Formula; Symmetry; measured; Method; Remark; Theoretical band gap [eV]
MnTe; P42/mnm; MnTe (P63/mmc): band gap 1.3 eV (roughly, an indirect gap, at liquid-helium temperature, on a bulk sample); DFT-PBEsol; not the ground state; 0.00